Calculated properties

SevenNet-l3i5 (machine-learned potential) predicts that TiMo3S2Te6 in P3m1 (remark: doubtful: it includes the strain energy of another functional's geometry) has a formation enthalpy of -0.45 eV/atom.

r²SCAN+D4 gives ordered As2Te1.5S1.5 in Cm, monoclinic (remark: doubtful) a harmonic average of the effective mass of holes over crystal directions of 0.594 m_0.

DFT (r2SCAN) gives Sc3CoGa3Ge2 in P-62m, hexagonal (-1.5% axial strain in the [1-100] direction) a DOS within ~0.2 eV of E_F of 0.281 states/eV per atom, an E_strained − E_unstrained of 1.990 meV/atom and a longitudinal stress in uniaxial tension (+) or compression (−) of -2.556 GPa.

DFT (PBEsol) predicts that IrAl8 in I4/mmm (-2.25% biaxial strain in the (110) plane) has a V/N of 14.9 A^3/atom.

DFT-LDA predicts that fcc Ar in Fm-3m (-0.8% biaxial strain in the (111) plane) has an electron effective mass of 0.50 m_0. Measurements on unstrained Ar (solid, Fm-3m) find an electron mass of 0.45 m_e (from Wannier series of CH3I impurity, impurity exciton spectra).

PET-OMat-S (machine-learned potential) predicts that Ni2In3Bi in Fmm2 has a Voigt–Reuss–Hill shear modulus of 27.66 GPa, an E_VRH of 73.61 GPa, a VRH Poisson's ratio of 0.331, a polycrystalline longitudinal elastic wave velocity v_l of 3.414 km s⁻¹, a S-wave velocity of the polycrystalline material of 1.718 km s⁻¹ and a θ_D from the mean sound velocity of 212.0 K.

DFT (PBEsol) predicts that FeCo9Pt2 in P3m1, trigonal has a magnetic moment per atom of 1.49 μB per atom.

DFT-LDA predicts that MgCdPb2O4 in Pmm2, orthorhombic (remark: doubtful: it includes the strain energy of another functional's geometry) has a formation enthalpy of -1.47 eV/atom.

TPSS gives YZn2O6 in P-31m, trigonal (remark: doubtful: the cells may be in different spin or electronic states, so their differences needn't come from the stated change) a DOS within ~0.2 eV of E_F of 1.358 states/eV per atom.

DFT (r2SCAN) gives Sc5Co4Ga in P4/mmm (remark: doubtful: it includes the strain energy of another functional's geometry) a formation enthalpy of -0.40 eV/atom.

hybrid DFT (HSE06) gives Li6PO5I in F-43m, cubic (biaxial ε_∥ = +1%, (001) plane) a calculated E_g of 6.80 eV.

hybrid DFT (HSE06) gives Sr2BiI in R-3m an electron effective mass of 0.19 m_0.

hybrid DFT (HSE06) predicts that magnesium monosulfide (MgS) in P63mc, hexagonal has a V/N of 22.6 A^3/atom. Experimentally, MgS (Fm-3m) has a volume of 17.61 Å³/atom (diffraction).

DFT (r2SCAN) predicts that molybdenum(IV) oxide (MoO2) in Pbcn, orthorhombic has a V/N of 10.8 A^3/atom. Experimentally, MoO2 (P21/c) has a volume of 10.83 Å³/atom (diffraction).

r²SCAN+rVV10 gives Sn2ZrS4Te2 in P-3m1, trigonal an a of 3.794 Å, a c of 18.79 Å, a calculated density of 5.047 g/cm^3, an average nearest-neighbor distance of 2.671 Å, a minimum first-shell distance around S of 2.597 Å and a longest S bond length in the first coordination shell of 2.616 Å.

MACE-MPA-0 (machine-learned potential) predicts that Cu3InSe6 in Cmmm has a lowest Γ-point phonon frequency excluding acoustic modes (imaginary reported as negative) of -39.97 cm-1.

DFT (PBEsol) predicts that CdAl4Sb4Se in R3m, rhombohedral has a V/N of 29.1 A^3/atom.

r²SCAN0 gives La2FeAlO6 in C2/m a highest spin moment of any atom of 4.263 μ_B.

DFT (PBEsol) gives Ga2AlN3 in Cm, monoclinic (Cm chemical order, 39% hetero-pairs) a V/N of 11.1 A^3/atom.

PET-OMat-S (machine-learned potential) predicts that GeSi7C2 in Cm has a formation enthalpy of 0.23 eV/atom.

PBEsol+U predicts that In2MnZnF6 in Fm-3m, cubic (-2% axial strain in the [110] direction) has a highest spin moment of any atom of 4.233 μ_B, an E_strained − E_unstrained of 1.178 meV/atom and a longitudinal stress in uniaxial tension (+) or compression (−) of -1.237 GPa.

HISS gives stannic fluoride (SnF4) in C2/c, monoclinic (under an applied pressure of 1 GPa) (remark: doubtful) a harmonic average of the effective mass of holes over crystal directions of 3.320 m_0.

hybrid DFT (HSE06) predicts that ScSF in P4/nmm, tetragonal has a calculated density of 3.885 g/cm^3, an average nearest-neighbor distance of 2.423 Å, an a of 3.535 Å, a c of 6.566 Å and a mean distance between the scandium site and the 4 closest atoms of 2.306 Å.

BEEF-vdW gives In2TiFCl4 in P4/mmm, tetragonal a DOS within ~0.2 eV of E_F of 0.427 states/eV per atom, a spin polarisation near the Fermi level of 100 % and a highest spin moment of any atom of 0.877 μ_B.

DFT (PBEsol) predicts that LaSc2Si4 in Immm, orthorhombic (ε_biax = -1.5% in the (001) plane, all other strains zero) has a DOS within ~0.2 eV of E_F of 0.424 states/eV per atom, an E_strained − E_unstrained of 7.081 meV/atom and an average in-plane normal stress (+ tensile, − compressive) of -4.032 GPa.

PBEsol+DMFT gives Co2Rh3NiAl6 in Pm a largest paramagnetic-state d-shell local moment at long times of 0.260 μ_B, a maximum short-time (τ = 0) d-shell moment of 1.350 μ_B and a m*/m_band of 1.301.

BLYP gives Ca3SbBrCl2 in P4/mmm, tetragonal an elastic stiffness coefficient c33 of 70.64 GPa, an elastic stiffness coefficient c44 of 15.58 GPa, a VRH Poisson's ratio of 0.233, a polycrystalline longitudinal elastic wave velocity v_l of 4.452 km s⁻¹, a S-wave velocity of the polycrystalline material of 2.626 km s⁻¹ and a θ_D from the mean sound velocity of 270.5 K.

HLE16 gives Na3Cu3Sb2Se2S6 in P1, triclinic an electron effective mass of 0.56 m_0.

DFT (PBEsol) gives VPd3 in P63/mmc, hexagonal an elastic stiffness coefficient c44 of 51.46 GPa, a VRH Poisson's ratio of 0.341, a polycrystalline longitudinal elastic wave velocity v_l of 5.385 km s⁻¹, a S-wave velocity of the polycrystalline material of 2.644 km s⁻¹ and a θ_D from the mean sound velocity of 366.1 K. When VPd3 (I4/mmm) is measured, the longitudinal speed of sound is 5.137 km/s (polycrystal, ultrasonic) and the transverse speed of sound is 2.664 km/s (polycrystal, ultrasonic).

WC gives Nb2AlC MAX phase ([1-100]–[11-20] shear strain: +2.4%) a DOS within ~0.2 eV of E_F of 0.400 states/eV per atom.

PET-OMat-S (machine-learned potential) predicts that InAl3AsSb3 in P3m1, trigonal has a Voigt–Reuss–Hill shear modulus of 26.40 GPa, an E_VRH of 66.99 GPa, an elastic stiffness coefficient c11 of 85.84 GPa, an elastic stiffness coefficient c12 of 33.09 GPa, an elastic stiffness coefficient c13 of 24.27 GPa and an elastic stiffness coefficient c33 of 99.24 GPa.

HSE06+D3 predicts that C4H16B5NO11 in P1, triclinic (biaxial ε_∥ = -0.75%, (001) plane) has a calculated minimum direct energy gap of 7.237 eV.